According to GGA-PBEsol, neutral Li at an interstitial site in trigonal KBaVF6 in P3m1 (calculated in a cell of 27 atoms) has a net spin magnetisation per cell of 7 μ_B and a largest on-site spin moment of 1.860 μ_B.
According to WC, K2SBr6 in Fm-3m has a calculated bandgap of 1.10 eV.
Measurements on bulk YTaN2O (alloy, Pnma) find a band gap of 2.1 eV (diffuse reflectance). According to HISS+SOC, the (100) surface plane of orthorhombic YTaN2O in Pnma (5.7 Å slab) has a calculated bandgap of 3.57 eV.
At the SevenNet-l3i5 (machine-learned potential) level, a neutral Te antisite on the Se site (site 3 of 3) in a sheet of Pt2Se3Te (24 atoms per supercell, pure elements as reference) (remark: doubtful: it includes the strain energy of another functional's geometry) shows an energy of formation of -0.05 eV.
According to HSE, Sn substituting for Ge (6-fold site) in Al6Ge5 in R-3c (1 in 20) has a calculated width of the largest electronic gap close to E_F of 0.707 eV and a calculated energy separation between the highest filled and lowest empty states of 0.707 eV.
At the r²SCAN+rVV10 level, Al incorporated on the B sublattice (3-fold site) in monoclinic Ti3B4 in C2/m (1/20 substitution) (remark: doubtful: it includes the strain energy of another functional's geometry) shows a substitution energy of 3.89 eV.
At the HISS level, Cu incorporated on the Ru sublattice in cubic Mo3Ru in Pm-3n (1/8 substitution) shows a N(E) within ~0.4 eV of E_F of 0.753 states/eV per atom.
At the HSE level, orthorhombic YCu2Si2 in Fmmm shows a bulk modulus K of 118 GPa.